Calculated properties

| Formula | Space group | Case | Method | Remark | Atomic volume [Å3/atom] | observed |
|---|---|---|---|---|---|---|
| Ag3Li2Eu | Cmmm | - | SevenNet-0 (machine-learned potential) | - | 21.1 | - |
| Te2As2S | C2/m | - | PET-OMat-S+D3(BJ) (machine-learned potential) | - | 25.0 | - |
| CuPt-ordered Ga0.5Al0.5As | - | under uniaxial strain of -3% in the [0001] direction | PBE | - | 23.4 | - |
| AlGaAsSb | P3m1 | - | PBE | - | 26.7 | - |
| ordered ZnSe0.5Te0.5 | P3m1 | - | LDA | - | 24.6 | - |
| Zn3Mn | Pm-3m | - | PW91 | not the ground state | 13.3 | volume = 14.38 Å³/atom (diffraction) |
| MnK2O2 | Ibam | - | PBE+U | - | 18.4 | - |
| ordered Li0.5Na0.5O | P4/mmm | - | r²SCAN | - | 10.8 | - |
| LiNbO2 | P63/mmc | +0.5% biaxial strain in the (11-20) plane | PBEsol | - | 9.5 | unstrained LiNbO2 (P63/mmc): volume = 9.66 Å³/atom (diffraction) |
| Sn3C9Si4 | P3m1 | - | PBEsol | - | 11.6 | - |
| FeRbF4 | P4/mmm | - | PBEsol | - | 16.1 | FeRbF4 (Pbcm): volume = 15.30 Å³/atom (diffraction) |
| spinel Ti2LiO4 | Fd-3m | - | PBE | - | 10.7 | volume = 10.55 Å³/atom (diffraction) |
| Ga2InSb3 | Imm2 | (001) in-plane biaxial strain of -1% | PBE+D3(BJ) | - | 30.8 | - |
| Hf3SiO8 | Cmmm | ordered, space group Pmmm | SevenNet-0 (machine-learned potential) | - | 11.5 | - |
| TiWS2Se2 | P3m1 | - | rev-vdW-DF2 | - | 19.6 | - |
| Al2O3 | P3_121 | - | PBEsol | - | 12.2 | Al2O3 (R-3c): volume = 8.48 Å³/atom (diffraction) |
| LuCu2Y | Fm-3m | - | r²SCAN | - | 19.9 | - |
| AlB3Sb4 | P-43m | - | r²SCAN | - | 21.0 | - |
| HfBaO2F2 | R3m | - | PET-OMAD-S (machine-learned potential) | - | 14.3 | - |
| ordered Cd0.75Hg0.25Se | Pm | - | PET-OMAD-S+D3(BJ) (machine-learned potential) | - | 27.4 | - |
| La2ScAlO6 | P4/mmm | - | r²SCAN | - | 12.1 | - |
| RuTiO3 | R3c | at 2.5 GPa | r²SCAN | - | 10.2 | - |
| Ti2Al3C4 | P63/mmc | - | PET-MAD-S 1.6 (machine-learned potential) | - | 10.8 | - |
| Hg2BiCl | R3m | - | PBE | - | 38.1 | - |
| La2Ti2O7 | Cmc21 | +2% biaxial strain in the (001) plane | r²SCAN | - | 13.0 | unstrained La2Ti2O7 (P21): volume = 12.65 Å³/atom (diffraction) |
| ReMoS2Te2 | Imm2 | - | PBEsol | - | 21.3 | - |
| Sc4YN5 | R-3m | - | PBEsol | - | 11.8 | - |
| layered CoLiO2 | R-3m | - | MACE-MPA-0+D3(BJ) (machine-learned potential) | - | 8.3 | volume = 8.06 Å³/atom (diffraction) |
| LuYO3 | R32 | (11-20) in-plane biaxial strain of +1% | PBE | - | 14.6 | - |
| CuPt | P4/mmm | - | WC | - | 13.3 | - |
| TiCdCu2Se4 | I-42m | - | SevenNet-l3i5 (machine-learned potential) | - | 24.2 | - |
| gamma′-AlNi3 | Pm-3m | - | LAK | - | 11.5 | - |